Simulation summary

Compound	Space group	Case	Method	Remark	Result	measured
Sc2CoAg	P4/mmm	at 1.5 GPa	r2SCAN	-	lattice parameter a 3.203 Å; unit-cell edge length c 6.825 Å; calculated density 6.088 g cm⁻³; ⟨d<sub>NN</sub>⟩ 2.781 Å; minimum first-shell distance around Co 2.721 Å; longest Co–neighbour distance in the first coordination sphere 2.721 Å	-
Co1 Mn2 Zn1	No. 99	at 10 GPa	r2SCAN	-	lattice parameter a 2.845 Å; unit-cell edge length c 5.819 Å; calculated density 8.255 g cm⁻³; ⟨d<sub>NN</sub>⟩ 2.440 Å; minimum first-shell distance around Co 2.376 Å; longest Co–neighbour distance in the first coordination sphere 2.999 Å	-
ordered In<sub>0.6</sub>Al<sub>0.4</sub>P<sub>0.4</sub>Sb<sub>0.6</sub>	No. 160	-	r2SCAN	-	lattice parameter a 4.345 Å; unit-cell edge length c 53.14 Å; calculated density 4.734 g cm⁻³; ⟨d<sub>NN</sub>⟩ 2.587 Å; minimum first-shell distance around In 2.563 Å; longest In–neighbour distance in the first coordination sphere 2.838 Å	-
N4 Ta1 Zr3	No. 25	-	r2SCAN	-	lattice parameter a 3.126 Å; cell length b 5.488 Å; unit-cell edge length c 5.424 Å; calculated density 9.114 g cm⁻³; ⟨d<sub>NN</sub>⟩ 2.243 Å	-
Ge3 Pb1 Si3 Sn1	No. 6	-1.6% biaxial strain in the (001) plane	PBEsol	-	lattice parameter a 7.054 Å; cell length b 4.069 Å; unit-cell edge length c 7.209 Å; calculated density 5.348 g cm⁻³; ⟨d<sub>NN</sub>⟩ 2.465 Å; minimum first-shell distance around Ge 2.406 Å	-
Al1 Cu1 Ir1 Pd1	No. 216	-	r2SCAN	-	lattice parameter a 5.974 Å; calculated density 12.12 g cm⁻³; ⟨d<sub>NN</sub>⟩ 2.587 Å; minimum first-shell distance around Cu 2.587 Å; longest Cu–neighbour distance in the first coordination sphere 2.587 Å	-
As1 La1 Ru2 Si1	No. 107	at 2 GPa	r2SCAN	-	lattice parameter a 4.208 Å; unit-cell edge length c 10.12 Å; calculated density 8.232 g cm⁻³; ⟨d<sub>NN</sub>⟩ 2.556 Å; minimum first-shell distance around La 3.252 Å; longest La–neighbour distance in the first coordination sphere 4.208 Å	-
SrIn2O4	Pnma	-1.2% uniaxial strain along [001]	r2SCAN	-	lattice parameter a 9.890 Å; cell length b 3.287 Å; unit-cell edge length c 11.39 Å; calculated density 6.838 g cm⁻³; ⟨d<sub>NN</sub>⟩ 2.217 Å; minimum first-shell distance around In 2.129 Å	SrIn2O4 (Pnma): a = 9.809, b = 3.265, c = 11.449 Å (diffraction, on the paper's own axes)
C1 Mg1 Sc1 Y2	No. 123	-	r2SCAN	-	lattice parameter a 5.041 Å; unit-cell edge length c 4.533 Å; calculated density 3.734 g cm⁻³; ⟨d<sub>NN</sub>⟩ 2.593 Å	-
In4NAs3	Cm	-	r2SCAN	-	lattice parameter a 13.67 Å; cell length b 4.116 Å; unit-cell edge length c 7.149 Å; calculated density 5.864 g cm⁻³; ⟨d<sub>NN</sub>⟩ 2.406 Å; lattice angle β of the conventional cell 100.6 °	-
Bi1 In2 Sb1 Se4	No. 10	+1.6% biaxial strain in the (001) plane	r2SCAN	-	lattice parameter a 7.462 Å; cell length b 4.306 Å; unit-cell edge length c 7.438 Å; calculated density 6.458 g cm⁻³; ⟨d<sub>NN</sub>⟩ 2.999 Å; minimum first-shell distance around Bi 2.992 Å	-
As1 Ga2 In1 N1 Sb1	No. 8	-	r2SCAN	-	lattice parameter a 6.837 Å; cell length b 11.74 Å; unit-cell edge length c 3.979 Å; calculated density 5.944 g cm⁻³; ⟨d<sub>NN</sub>⟩ 2.198 Å; mean interatomic distance between antimony and its 4 nearest neighbouring atoms 2.660 Å	-
Al1 B8 Mg2 Ta1	No. 191	-	r2SCAN	-	lattice parameter a 3.034 Å; unit-cell edge length c 13.75 Å; calculated density 5.197 g cm⁻³; ⟨d<sub>NN</sub>⟩ 1.983 Å	-
As3 B2 Ga4 Sb3	No. 156	+1.5% biaxial strain in the (0001) plane	r2SCAN	-	lattice parameter a 4.054 Å; unit-cell edge length c 19.59 Å; calculated density 5.305 g cm⁻³; ⟨d<sub>NN</sub>⟩ 2.377 Å; minimum first-shell distance around As 2.062 Å; longest As–neighbour distance in the first coordination sphere 2.437 Å	-
Ru3 Ti2 Y1	No. 123	-	r2SCAN	-	lattice parameter a 3.142 Å; unit-cell edge length c 9.736 Å; calculated density 8.429 g cm⁻³; ⟨d<sub>NN</sub>⟩ 2.695 Å	-
Br2 I2 Mo1 O1	No. 12	-0.75% biaxial strain in the (001) plane	r²SCAN+rVV10	-	lattice parameter a 13.05 Å; cell length b 3.718 Å; unit-cell edge length c 9.122 Å; calculated density 5.298 g cm⁻³; ⟨d<sub>NN</sub>⟩ 2.350 Å; minimum first-shell distance around I 2.716 Å	-
Au1 Mg4 Pd2 Rh1	No. 166	-	r2SCAN	-	lattice parameter a 4.469 Å; unit-cell edge length c 21.92 Å; calculated density 8.014 g cm⁻³; ⟨d<sub>NN</sub>⟩ 2.689 Å; minimum first-shell distance around Rh 2.670 Å; longest Rh–neighbour distance in the first coordination sphere 2.717 Å	-
BaIn2Te4	P4/nbm	-	r2SCAN	-	lattice parameter a 8.681 Å; unit-cell edge length c 7.191 Å; calculated density 5.376 g cm⁻³; ⟨d<sub>NN</sub>⟩ 2.938 Å	-
Cu1 La1 O3	No. 40	-	HSE06	-	lattice parameter a 5.409 Å; cell length b 12.71 Å; unit-cell edge length c 4.027 Å; calculated density 6.008 g cm⁻³; ⟨d<sub>NN</sub>⟩ 1.944 Å	-
Co3 Ga2 Ge1	No. 65	-	r2SCAN	-	lattice parameter a 4.045 Å; cell length b 12.15 Å; unit-cell edge length c 2.858 Å; calculated density 9.193 g cm⁻³; ⟨d<sub>NN</sub>⟩ 2.448 Å	-
As1 Ga3 P2	No. 31	-	r2SCAN	-	lattice parameter a 3.905 Å; cell length b 11.73 Å; unit-cell edge length c 5.514 Å; calculated density 4.551 g cm⁻³; ⟨d<sub>NN</sub>⟩ 2.372 Å	-
Hf2 O6 Pb1 Sr1	No. 44	-2% uniaxial strain along [001]	r2SCAN	-	lattice parameter a 5.850 Å; cell length b 8.186 Å; unit-cell edge length c 5.722 Å; calculated density 9.062 g cm⁻³; ⟨d<sub>NN</sub>⟩ 2.165 Å; minimum first-shell distance around Pb 2.573 Å	-
Pd1 Pt1 Sn4	No. 123	-	PBEsol	-	lattice parameter a 4.557 Å; unit-cell edge length c 6.475 Å; calculated density 9.588 g cm⁻³; ⟨d<sub>NN</sub>⟩ 2.794 Å	-
Ag1 O1	No. 88	-	r2SCAN	-	lattice parameter a 6.828 Å; unit-cell edge length c 9.225 Å; calculated density 7.651 g cm⁻³; ⟨d<sub>NN</sub>⟩ 2.056 Å	a = 6.833, c = 9.122 Å (tetragonal, neutron powder diffraction); Ag1 O1 (P21/c): density = 7.483 g/cm³ (298 K)
FeNbO4	F222	-	r2SCAN	-	lattice parameter a 5.453 Å; cell length b 5.454 Å; unit-cell edge length c 9.917 Å; calculated density 4.791 g cm⁻³; ⟨d<sub>NN</sub>⟩ 1.976 Å	-
ordered Al<sub>0.5</sub>Ga<sub>0.5</sub>PO<sub>4</sub>	No. 5	-	HSE06	-	lattice parameter a 7.188 Å; cell length b 7.174 Å; unit-cell edge length c 7.078 Å; calculated density 2.608 g cm⁻³; ⟨d<sub>NN</sub>⟩ 1.567 Å; lattice angle β of the conventional cell 90.48 °	-
ordered Mg<sub>0.25</sub>Zn<sub>0.75</sub>Se<sub>0.5</sub>Te<sub>0.5</sub>	No. 156	-3.6% biaxial strain in the (0001) plane	HSE06	-	lattice parameter a 4.073 Å; unit-cell edge length c 14.32 Å; calculated density 5.114 g cm⁻³; ⟨d<sub>NN</sub>⟩ 2.529 Å; minimum first-shell distance around Te 2.588 Å; longest Te–neighbour distance in the first coordination sphere 2.783 Å	-
SnGe	P3m1	at 3 GPa	r2SCAN	-	lattice parameter a 4.259 Å; unit-cell edge length c 10.54 Å; calculated density 5.756 g cm⁻³; ⟨d<sub>NN</sub>⟩ 2.587 Å; minimum first-shell distance around Sn 2.596 Å; longest Sn–neighbour distance in the first coordination sphere 2.712 Å	-
Lu2InSn3O6	C2/m	-2% biaxial strain in the (010) plane	r2SCAN	-	lattice parameter a 5.658 Å; cell length b 10.17 Å; unit-cell edge length c 6.919 Å; calculated density 7.951 g cm⁻³; ⟨d<sub>NN</sub>⟩ 2.202 Å; minimum first-shell distance around O 2.164 Å	-
BaMgZnGa2	F222	-	r2SCAN	-	lattice parameter a 6.482 Å; cell length b 6.508 Å; unit-cell edge length c 11.24 Å; calculated density 5.132 g cm⁻³; ⟨d<sub>NN</sub>⟩ 2.843 Å; mean interatomic distance between magnesium and its 4 nearest neighbouring atoms 2.744 Å	-
As1 Cu1 Sn1 Te1	No. 160	-	r2SCAN	-	lattice parameter a 4.257 Å; unit-cell edge length c 20.78 Å; calculated density 5.878 g cm⁻³; ⟨d<sub>NN</sub>⟩ 2.499 Å	-
F1 O3 S1 Sb1	No. 11	-	PBEsol	doubtful	lattice parameter a 4.685 Å; lattice angle β of the conventional cell 94.40 °	-